Computed values

r²SCAN predicts that an ultrathin sheet of SnSb2Te4 (+0.8% in-plane biaxial strain) has an ionization energy of 5.14 eV. GGA-PBEsol gives InGa4AlP6 (indium gallium aluminum phosphide) (space group R3) (-2% (0001) biaxial strain) a strain normal to the (0001) plane of 0.932 %. GGA-PBEsol gives GaBNSb (space group Pmm2) a density of 5.361 g/cm³, a mean distance to the nearest neighbour of 1.905 Å, a lattice constant a of 2.671 Å, a lattice constant b of 3.140 Å, a lattice constant c of 7.989 Å and a mean distance from the Ga site to its 2 nearest neighbours of 2.137 Å. PET-OMat-S (machine-learned potential) gives rock-salt ScN (space group Fm-3m) (+1.5% (001) biaxial strain) a volume of 11.8 Å³/atom. In the lab, unstrained ScN (Fm-3m) shows a volume of 10.94 Å³/atom (diffraction). GGA-PBE predicts that MnAuAl4 intermetallic (space group I422) (under uniaxial strain of +1.5% in the [001] direction, other dimensions fixed) (remark: doubtful) has an energy relative to the unstrained cell of 1.877 meV/atom. optB86b-vdW predicts that galena (PbS) (space group Fm-3m) (-0.75% biaxial strain in the (001) plane) has an energy relative to the unstrained cell of 1.639 meV/atom and a mean in-plane stress, positive in tension of -1.225 GPa. PW91 gives Ag2AuSn intermetallic (space group Pmm2) a formation energy of -0.05 eV/atom. GGA-PBE predicts that LaBiAl2O6 (lanthanum bismuth aluminum oxide) (space group I-42m) ((001) in-plane biaxial strain of +3.6%, no out-of-plane cell relaxation) has an energy relative to the unstrained cell of 31.59 meV/atom and a mean in-plane stress, positive in tension of 11.74 GPa. GGA-PBE gives ZrHfCN (space group R3m) a density of states within about 0.2 eV of the Fermi level of 0.242 states/eV per atom and a mean Fermi velocity of 8.379 10⁵ m/s. GGA-PBE gives Sm3Y3V3Fe20 intermetallic (space group R3m) (remark: 4f levels left out) a computed gap between filled and empty bands at the mesh's k-points, which can be wider than the band gap (0 if under 0.1 eV) of 0.00 eV. HSE03 gives CdMnTe2 (cadmium manganese telluride) (space group Pmmm) a net magnetic moment of 0.00 μB/atom. r²SCAN gives TiVGa5 intermetallic (space group Pmc21) (+2% (010) biaxial strain) a longest distance from V to its first shell of neighbours of 2.793 Å and a strain normal to the (010) plane of -0.951 %.